Simulation summary

According to LDA, tin zinc oxide (SnZn3O4) (P3m1) (remark: doubtful: the gap is so narrow that the bands may be crossed or inverted) has a theoretical smallest direct gap of 0.567 eV.
According to r²SCAN, HgCd2STe2 (Imm2) has a theoretical smallest direct gap of 0.469 eV.
In experiments on unstrained BaFBr (P4/nmm), the optical gap is 7.6 eV (excitation spectrum threshold). According to HSE, matlockite-type BaFBr (under uniaxial strain of +2.4% in the [110] direction, other dimensions fixed) has a theoretical smallest direct gap of 6.094 eV.
At the GGA-PBE level, Ti3SiO8 (Pm) shows a theoretical smallest direct gap of 2.799 eV.
In experiments on GaCuO2 (Pna21), the optical gap is 1.47 eV (at an unstated temperature, by diffuse reflectance, on a powder). At the LDA level, 2H delafossite GaCuO2 (+0.5% biaxial strain parallel to (11-20)) shows a theoretical smallest direct gap of 1.820 eV.
At the LAK level, ordered Cd0.875Hg0.125Se (P3m1) shows a theoretical smallest direct gap of 0.893 eV.
According to GGA-PBEsol, hafnium platinum sulfide (HfPtS4) (P2/m) (+1.6% biaxial strain parallel to (001)) has a theoretical smallest direct gap of 0.865 eV.
According to HSE06@PBE, K2PbSnBr6 (P4/mmm) has a theoretical smallest direct gap of 1.616 eV.
At the revTPSS level, SrSnPCl (R3m) shows a theoretical smallest direct gap of 1.374 eV.
According to PBE0, YScN2 (P4/mmm) has a theoretical smallest direct gap of 1.711 eV.
In the lab, unstrained ZnO (P63mc) shows a band gap of 3.4 eV (0 K). According to GGA-PBEsol, body-centered tetragonal ZnO (under uniaxial strain of -2.25% in the [100] direction, other dimensions fixed) has a theoretical smallest direct gap of 0.727 eV.
When GaN (P63mc) is measured, the band gap is 3.5 eV (hexagonal, 0 K). According to GW (G₀W₀@PBE), gallium nitride (GaN) has a theoretical smallest direct gap of 2.929 eV.
According to r2SCAN+D3(BJ), Sc5SbSe2Te7 (P3m1) (remark: doubtful: the gap is so narrow that the bands may be crossed or inverted) has a theoretical smallest direct gap of 0.384 eV.
As measured, Al0.5In0.5P (alloy, F-43m) has a smallest direct gap of 2.61 eV (film, 6e+17 carriers per cm³, p-type cladding layer in laser structure, photoreflectance). According to HSE06@PBE, CuPt-ordered InAlP2 (R3m) (at 2 GPa) has a theoretical smallest direct gap of 2.558 eV.
According to HSEsol, RuSe2 (Pa-3) (at 6 GPa) has a theoretical smallest direct gap of 1.376 eV.
At the GGA-PBEsol level, lanthanum yttrium oxide (La5YO9) (R3) (+1.2% biaxial strain parallel to (0001)) shows a theoretical smallest direct gap of 3.902 eV.